| compound | symmetry | system | theory | remark | result | measured |
|---|---|---|---|---|---|---|
| YRhGe3 | I4mm, No. 107 | - | HSE06 | - | computed band gap Eg 0.00 eV | - |
| 8H-zinc sulfide | - | - | PBEsol | - | average volume per atom 19.2 Å³/atom | volume 19.71 Å³/atom (8-layer polytype, diffraction) |
| ordered InBr0.25Cl0.75 | Cm, No. 8 | - | r²SCAN | - | average volume per atom 30.5 Å³/atom | - |
| Zn5S4Se | R3m | - | PBEsol+D3(BJ) | doubtful: it includes the strain energy of another functional's geometry | enthalpy of formation -0.79 eV per atom | - |
| hcp cobalt | - | uniaxial strain ∥ [1-100]: +2%, transverse dimensions constant | PBEsol | - | mean nearest-neighbour (NN) spacing 2.445 Å; shortest Co nearest-neighbour distance 2.445 Å; maximum first-shell bond length around cobalt 2.495 Å | - |
| HfTi2Te6 | P-31m, No. 162 | - | r2SCAN+D3(BJ) | - | N(E) within ~0.2 eV of EF 0.399 states/eV per atom | - |
| GeSi3C3Sn | Cm, No. 8 | (010)-plane biaxial strain: +1%, cell clamped out of plane | r²SCAN | - | mean nearest-neighbour (NN) spacing 2.010 Å; shortest Ge nearest-neighbour distance 2.267 Å; maximum first-shell bond length around germanium 2.450 Å | - |
| NaLiCdO2 | P3m1, No. 156 | +3% biaxial strain parallel to (11-20) | r²SCAN | - | unit cell dimension a 3.442 Å; unit-cell parameter c 6.421 Å; ρ 4.509 g/cm^3; mean nearest-neighbour (NN) spacing 2.152 Å; shortest O nearest-neighbour distance 1.954 Å; maximum first-shell bond length around oxygen 2.468 Å | - |
| NbO (niobium monoxide) | Pm-3m, No. 221 | uniaxial strain ∥ [111]: +1%, transverse dimensions constant | N12 | without LO-TO splitting | highest-frequency Γ mode without LO–TO splitting 539 cm^-1 | - |
| Ge3S4Se2 | P3m1, No. 156 | - | rev-vdW-DF2 | doubtful: it includes the strain energy of another functional's geometry | enthalpy of formation -0.23 eV per atom | - |
| ReRh2 | Cmcm, No. 63 | - | PET-OMat-S (machine-learned potential) | - | min. optical phonon freq. at Γ (imag. as negative) 90.03 cm^-1 | - |
| InAl3Te4 | P63mc | - | r2SCAN+D3(BJ) | - | min. optical phonon freq. at Γ (imag. as negative) 10.98 cm^-1 | - |
| BeCdSi2P4 | I-4 | - | r²SCAN | - | Debye characteristic temperature from elastic data 511.0 K | - |
| NaGaSeTe | I2_12_12_1, No. 24 | - | HSE06 | - | computed minimum vertical band gap 2.549 eV | - |
| Ag2CdSnS2Se2 | Fmm2 | - | HLE17 | - | CBM effective mass 0.16 m₀ | - |
| CdRu2Al3 | P4/mmm, No. 123 | - | PET-OMAD-S (machine-learned potential) | - | bulk modulus B0 143 GPa | - |